crystal, space group, case, functional, remark, result, lab value
Zr4CoPd, I422, -, r2SCAN meta-GGA, -, theoretical band gap 0.0 eV, -
NiAl7, C2/m, -, PET-OMat-S (machine-learned potential), -, volume 15 Å³ per atom, -
InAl2P2As, "Imm2, orthorhombic", -, HSE06 hybrid DFT, -, theoretical band gap 1.9 eV, -
CdZn5S5Se, "P3m1, trigonal", -, PBEsol+D3, doubtful: it includes the strain energy of another functional's geometry, energy of formation -0.8 eV per atom, -
Cu2ZnI4, "I-42m, tetragonal", +2% uniaxial deformation along [100], r2SCAN meta-GGA, -, lattice constant c 11.82 Å; density 5.260 g/cm³; mean distance to the nearest neighbour 2.620 Å; shortest distance from I to its first shell of neighbours 2.618 Å; longest distance from I to its first shell of neighbours 2.632 Å; mean transverse strain -0.662 %, -
Ta3W5, "Pmm2, orthorhombic", -, HSE06 hybrid DFT, -, theoretical band gap 0.0 eV, -
BaRh2Cu, "R-3m, rhombohedral", -, r2SCAN meta-GGA, -, "density of states within about 0.2 eV of the Fermi level 0.942 states/eV per atom; mean Fermi velocity 1.966 10⁵ m/s; Drude plasma energy (mean over directions) 2.762 eV; Drude plasma energy (in the basal plane) 3.353 eV; resistivity times mean free path, ρλ (mean over directions) 18.41 10⁻¹⁶ Ω m²; resistivity times mean free path, ρλ (in the basal plane) 12.44 10⁻¹⁶ Ω m²", -
zirconium monotelluride (ZrTe), "P-6m2, hexagonal", +0.75% uniaxial deformation along [11-20], CHGNet 0.3.0 (machine-learned potential), doubtful: it relaxed to a cell whose proportions differ from the given one's by over 8%, volume 24 Å³ per atom, unstrained ZrTe (P-6m2): volume = 23.63 Å³/atom (diffraction)
NaDyS2, "R-3m, rhombohedral", under biaxial strain of -1% in the (11-20) plane, DFT (PBEsol), -, lowest optical phonon at the zone centre (negative if imaginary) 124.9 cm⁻¹, -
CoPtNiAl3, "P4mm, tetragonal", -, vdW-DF3-opt2, -, density of states within about 0.2 eV of the Fermi level 0.485 states/eV per atom, -
Na2In4ICl5, "C2/m, monoclinic", -, r²SCANh, -, theoretical band gap 2.3 eV, -
GaSiO3, "P-31m, trigonal", [0001]–[11-20] shear strain: +2.25%, r²SCAN+D4, -, energy relative to the unstrained cell 0.769 meV/atom; shear stress 0.965 GPa, -
ZrTiNbGa, "Cmm2, orthorhombic", -, BEEF-vdW, -, volume 18 Å³ per atom, -
NbTa4, "I4/mmm, tetragonal", with the lattice vectors of NbW4, DFT (PBEsol), -, "density of states within about 0.2 eV of the Fermi level 1.203 states/eV per atom; Drude plasma energy (mean over directions) 9.353 eV; Drude plasma energy (in the basal plane) 9.553 eV; Drude plasma energy (along c) 8.940 eV; resistivity times mean free path, ρλ (mean over directions) 4.006 10⁻¹⁶ Ω m²; resistivity times mean free path, ρλ (in the basal plane) 3.833 10⁻¹⁶ Ω m²", -
silicon dioxide (SiO2), "Cc, monoclinic", -, r²SCAN+D4, without LO-TO splitting, top optical phonon 1256 cm⁻¹, "SiO2 (rutile (stishovite), P42/mnm): highest zone-centre phonon = 967 cm⁻¹ (Raman scattering)"
BeCd3SeTe3, "Amm2, orthorhombic", -, AM05+U, -, mean electron mass 0.10 electron masses, -